Computed values

Al3GaO6 (Pc), -1% uniaxial strain along [010]; HSE06 hybrid DFT; calculated electronic band gap 6.39 eV; vs measured: Al3GaO6 (alloy, R-3c): band gap = 7.88 eV (film, XPS energy-loss onset)
Sc₄PdNi₂Cu (R3̄m); PBEsol+DMFT; calculated electronic band gap 0.00 eV
H₂AlCoO₄ (Cm); RS-DDH; calculated electronic band gap 4.18 eV
CaCdZn₂S₄ (Amm2); vdW-DF-cx; calculated electronic band gap 1.63 eV
PdSbAs (Pmn21), +0.8% biaxial strain in the (001) plane; DFT-LDA; calculated electronic band gap 0.00 eV
InScO₃ (Imma); QSGW; calculated electronic band gap 4.04 eV
elpasolite Cs₂KCuF₆, (111)-plane biaxial strain: -2.4%; HSE12; calculated electronic band gap 5.10 eV
Ti₃O (R3̄c); r2SCAN meta-GGA; calculated electronic band gap 0.00 eV
wurtzite CdSe (P63mc), +3.38% shear strain between [1-100] and [0001]; DFT (PBEsol); calculated electronic band gap 0.50 eV; vs measured: unstrained CdSe (hexagonal, P63mc): band gap = 1.74 eV
ordered Mg₀.₂₅Hg₀.₇₅Se₀.₂₅Te₀.₇₅ (Amm2); HSE06 hybrid DFT; calculated electronic band gap 0.30 eV
LiZn₂GaO₄ (I4̄2m); DD-PBE0; calculated electronic band gap 4.24 eV
Ca₂NBr (R3̄m); optB88-vdW; calculated electronic band gap 2.43 eV
Pb₄CdS₅ (R3̄m); TASK; calculated electronic band gap 1.61 eV
ordered Zr₀.₅Ti₀.₅GeO₄ (Immm), at 5 GPa; r2SCAN meta-GGA; calculated electronic band gap 2.00 eV
Nb2Ta (C2/m), +0.5% uniaxial strain along [100]; HSE06 hybrid DFT; calculated electronic band gap 0.00 eV
ordered MnCo₂In₂.₅Ga₀.₅ (I4/mmm); HSEsol; calculated electronic band gap 0.00 eV
Mo₅Ru₃ (P4/mmm), in the Ta₅Ru₃ lattice; HSE06 hybrid DFT; calculated electronic band gap 0.00 eV
In₃AlN₃P (P3m1); HSE12; calculated electronic band gap 0.00 eV
Ta₅Ru₃ (P4/mmm); HSEsol; calculated electronic band gap 0.00 eV
TiV₂CN₂ (Cm); HSE06 hybrid DFT; calculated electronic band gap 0.00 eV
LaYPd₂ (Fm3̄m), in the LaYAg₂ lattice; HSE06 hybrid DFT; calculated electronic band gap 0.00 eV
BaHfS3 (C2/m); HSEsol; calculated electronic band gap 1.14 eV
ordered ZnS₀.₅Te₀.₅ (C2); HSE06 hybrid DFT; calculated electronic band gap 1.91 eV; vs measured: ZnS0.5Te0.5 (alloy): band gap = 2.36 eV
ordered Hf₀.₅Zr₀.₅SeTe (Cm), (100)-plane biaxial strain: +1.5%; optPBE-vdW; calculated electronic band gap 0.00 eV